Simulation summary

CaCu2Ag2 (I4/mmm) | r2SCAN | D(E) averaged from about 0.2 eV below to about 0.2 eV above EF 0.364 states/eV per atom | ħω_p (directional average) 5.638 eV | ħω_p,ab 5.546 eV | c-axis Drude plasma frequency 5.818 eV | direction-averaged resistivity scaling figure of merit (ρ0λ) 13.24 10⁻¹⁶ Ω m² | product of resistivity and electron mean free path in the ab plane 14.06 10⁻¹⁶ Ω m²
Pd5ZnSe (P4/mmm) | PET-OMat-S (machine-learned potential) | ΔEf -0.31 eV atom⁻¹
BaSrTiNbO6 (F-43m) | PBEsol (remark: without LO-TO splitting) | highest Γ-point phonon frequency 759 cm^-1
ordered NaInTe0.5Se1.5 (C2) | HSE06 (remark: without LO-TO splitting) | highest Γ-point phonon frequency 210 cm^-1
Ag2N2C2SO (Pm) | DD-r2SCANH | theoretical Eg 4.18 eV
Nb10CoRh (C2/m), +1.5% isotropic strain within the (100) plane | PET-OMat-S (machine-learned potential) | lowest zone-center optical phonon frequency (negative if imaginary) 20.56 cm^-1
NbHf2SiC4 (P3m1) | WC (remark: doubtful: it includes the strain energy of another functional's geometry) | ΔEf -0.05 eV atom⁻¹
Hg4MnSe2Te3 (Imm2) | HISS (remark: not the ground state; doubtful) | theoretical Eg 0.45 eV
ZrW2SSe5 (P3m1) | MS-PBEl | D(E) averaged from about 0.2 eV below to about 0.2 eV above EF 0.308 states/eV per atom
Zr2Cu3Si (R-3m), with the lattice vectors of Zr2Rh3Si | r2SCAN | D(E) averaged from about 0.2 eV below to about 0.2 eV above EF 0.481 states/eV per atom | spin polarisation near the Fermi level 0.54 % | maximum site-projected spin moment 0.713 μ_B | ħω_p (directional average) 3.931 eV | ħω_p,ab 3.657 eV | c-axis Drude plasma frequency 4.428 eV
In2Al2NSb3 (Pmm2) | PBEsol | lowest zone-center optical phonon frequency (negative if imaginary) 30.82 cm^-1
MgCu2In2S5 (Cm) | LDA | theoretical Eg 0.00 eV
Zr3ON (R-3) | r2SCAN | phonon-limited in-plane resistivity ρab at room temperature 106.5 μΩ cm | c-axis electron-phonon resistivity at room temperature 56.40 μΩ cm | electron-phonon coupling strength λ 0.673 | electron mean free path at room temperature 2.437 nm
ordered In0.5Al0.5P (P3m1) | TASK | theoretical smallest valence-to-conduction band gap at the same k-point 2.691 eV [lab value: In0.5Al0.5P (alloy, F-43m): smallest direct gap 2.69 eV (film, 5 K)]
Mg2YIn5O2 (I4/mmm) | MACE-MPA-0 (machine-learned potential) | mean atomic volume 22.2 Å^3/atom
Rh2Cu3 (R-3m), +1% isotropic strain within the (0001) plane | PET-MAD-S 1.6 (machine-learned potential) | mean atomic volume 12.8 Å^3/atom
strontium carbide (C2/m) | HSE06 | theoretical Eg 3.72 eV
ordered Ga0.8Al0.2As0.4Sb0.6 (Imm2) | PET-OMat-S (machine-learned potential) | Debye temperature ΘD from the average sound velocity 276.0 K
Li4RaSb2 (R-3m) | PET-MAD-S 1.6 (machine-learned potential) | lowest zone-center optical phonon frequency (negative if imaginary) 45.10 cm^-1
HfGe2 (Cmcm), +2% uniaxial strain along [001], other dimensions held | MACE-MPA-0 (machine-learned potential) (remark: without LO-TO splitting) | highest Γ-point phonon frequency 201 cm^-1
SrPt2SiAl (I-4m2) | r2SCAN | D(E) averaged from about 0.2 eV below to about 0.2 eV above EF 0.439 states/eV per atom | ħω_p (directional average) 5.647 eV | ħω_p,ab 6.504 eV | c-axis Drude plasma frequency 3.325 eV | direction-averaged resistivity scaling figure of merit (ρ0λ) 11.63 10⁻¹⁶ Ω m² | product of resistivity and electron mean free path in the ab plane 8.814 10⁻¹⁶ Ω m²
ordered Li3As0.5P0.5 (P-6m2) | PBEsol | lowest zone-center optical phonon frequency (negative if imaginary) 107.8 cm^-1
ordered Cd0.5Hg0.5Te0.5Se0.5 (Cm), with the lattice vectors of MgHgTeSe | mTASK | theoretical smallest valence-to-conduction band gap at the same k-point 0.836 eV
Ni6SiGa (P4/mmm) | r2SCAN | ρ_calc 8.698 g cm⁻³ | mean NN distance 2.446 angstrom | length of lattice vector a 3.503 angstrom | lattice constant c 7.001 angstrom | ⟨d⟩ from the Ga site to its 12 NNs 2.504 angstrom
TiSiC2 (R3m) | PET-OMat-S (machine-learned potential) | c44 30.05 GPa | Poisson's ratio (Voigt–Reuss–Hill average) 0.329
Ga2Al5As5Bi2 (R3m) | GFN1-xTB (tight binding) | mean atomic volume 25.7 Å^3/atom
TiV2Mn (Immm) | LDA (VWN) | D(E) averaged from about 0.4 eV below to about 0.4 eV above EF 1.049 states/eV per atom
Pb3ZnSe2Te2 (R3m) | PET-MAD-S 1.6 (machine-learned potential) | lowest zone-center optical phonon frequency (negative if imaginary) -25.70 cm^-1
Ti6PtSn (Pm-3) | PET-MAD-S 1.6 (machine-learned potential) | speed of sound (longitudinal, polycrystalline) 5.067 km/s | shear sound speed (polycrystalline) 2.606 km/s | Debye temperature ΘD from the average sound velocity 339.5 K
nickel perrhenate (P-3m1), +1% isotropic strain within the (0001) plane | LDA+U | maximum site-projected spin moment 1.785 μ_B | E(ε) − E(0) 0.910 meV atom⁻¹ | mean in-plane stress (negative in compression) 1.023 GPa
Mg4Bi6O13 (Amm2) | PBEsol | theoretical Eg 1.98 eV
Ga3InAs2Sb2 (Pmm2) | PBEsol | bulk modulus 55 GPa